Calculated properties

Bi2Se3 [C2/m] was studied in HSE12, where its calculated band gap equals 1.13 eV. Experiment gives Bi2Se3 (tetradymite type, R-3m) a band gap of 0.28 eV.
The (110) facet of CuNiYMg [F-43m] (slab thickness = 9.2 Å) was studied in DFT-LDA, where its calculated band gap equals 0.00 eV.
Within vdW-DF-cx, LiAgAl2Sn2Se8 [Imm2] is found to have a calculated band gap of 0.19 eV.
The (001) facet of perovskite IrSrO3 [Pnma] (slab thickness = 11.0 Å) was studied in DFT (PBEsol) (remark: doubtful: the gap is so narrow that the bands may be crossed or inverted), where its calculated band gap equals 0.08 eV. Measurements on bulk IrSrO3 (Pnma) find a band gap of 0 eV (a metal, no gap).
Within HSE06 hybrid DFT, a (110) film of Mg3Ir2Ag (about 11 Å thick (on the ordered crystal's own axes), with Au for the outermost Ag) is found to have a calculated band gap of 0.00 eV.
The (11-20) facet of AlAgZr [P63/mmc] (slab thickness = 6.8 Å) was studied in DFT (PBEsol), where its calculated band gap equals 0.00 eV.
Lu8O8H7F [R3m] was studied in HSE06 hybrid DFT, where its calculated band gap equals 4.32 eV.
A sheet of TaMoS4 [Pmma] (1 layer) was studied in DFT-LDA, where its calculated band gap equals 0.00 eV.
BaSbSe2F [P21/c] was studied in HSE12+SOC, where its calculated band gap equals 1.99 eV.
Within DFT-LDA, Ag2SiSeTe2 [Cmc21] is found to have a calculated band gap of 0.21 eV.
Within HSE06 hybrid DFT, the (101) facet of Al5Ni4Ta [P4/mmm] (slab thickness = 11.2 Å) is found to have a calculated band gap of 0.00 eV.
The (100) facet of RuBaP [P4/nmm] (slab thickness = 4.0 Å) was studied in HSEsol+SOC, where its calculated band gap equals 0.00 eV.
Within HSE06 hybrid DFT, the (110) facet of AlFe4Hf5 [P4/mmm] (slab thickness = 8.8 Å) is found to have a calculated band gap of 0.00 eV.
Within B1WC, Al2S2Te [I41md] is found to have a calculated band gap of 3.62 eV.
A nanosheet of ReMoTaSe6 [Cm] (3L) was studied in DFT-LDA, where its calculated band gap equals 0.78 eV.
Within HSE06 hybrid DFT, Al3PtIrW3 [P3] is found to have a calculated band gap of 0.00 eV.
Within HSE12, the (10-11) facet of AlB2-type YB2 (slab thickness = 20.5 Å) is found to have a calculated band gap of 0.00 eV. In the lab, bulk YB2 (P6/mmm) shows a band gap of 0 eV (metallic, no gap).
The (001) facet of AlZr4 [I4/m] (slab thickness = 4.2 Å) was studied in HSE06 hybrid DFT, where its calculated band gap equals 0.00 eV.
The (010) surface of Pt7Cu4 [P-1] (4.6 Å film) was studied in HSE06 hybrid DFT, where its calculated band gap equals 0.00 eV.
The (11-20) facet of TlBr [P63/mmc] (slab thickness = 11.2 Å) was studied in HSE06 hybrid DFT, where its calculated band gap equals 2.99 eV. In experiments on bulk TlBr (Pm-3m), the band gap is 2.68 eV.
Sc3TiIr4 [P4/mmm] was studied in DFT (PBEsol), where its calculated band gap equals 0.00 eV.
Within HISS+SOC, the (100) facet of CuAgCs2Br6 [I4/mmm] (slab thickness = 3.7 Å) is found to have a calculated band gap of 1.50 eV.
Hf3ZrW4Ag4 [I4mm] was studied in DFT (PBEsol), where its calculated band gap equals 0.00 eV.
A nanosheet of MoWS3Se [P2/m] (1 ML) was studied in HSE12s, where its calculated band gap equals 2.08 eV.
IrMnMoSi [F-43m] was studied in PBEsol+DMFT, where its calculated band gap equals 0.00 eV.
Within r2SCAN+SOC, the (100) facet of Cu8Sb [I4/mmm] (slab thickness = 7.8 Å) is found to have a calculated band gap of 0.00 eV.
Within DFT (PBEsol), VPt [P4/mmm] is found to have a calculated band gap of 0.00 eV.
Within HSE12, the (010) facet of HgNaSe [C2/m] (slab thickness = 10.7 Å) is found to have a calculated band gap of 2.80 eV.
The (110) facet of Sn2VBaF8 [P-1] (slab thickness = 10.4 Å) was studied in HSE06 hybrid DFT (remark: doubtful: the run may have ended in a false, metastable or unconverged electronic or spin state), where its calculated band gap equals 0.00 eV.
The (110) facet of Zn2NiFe [P4/mmm] (slab thickness = 5.5 Å) was studied in HSE12s, where its calculated band gap equals 0.00 eV.
Within r2SCAN meta-GGA, the (100) facet of perovskite FeCaO3 [Pnma] (slab thickness = 10.5 Å) is found to have a calculated band gap of 0.00 eV.
Within HSE06 hybrid DFT, the (010) facet of Al5P4As [Cm] (slab thickness = 3.9 Å) is found to have a calculated band gap of 2.97 eV.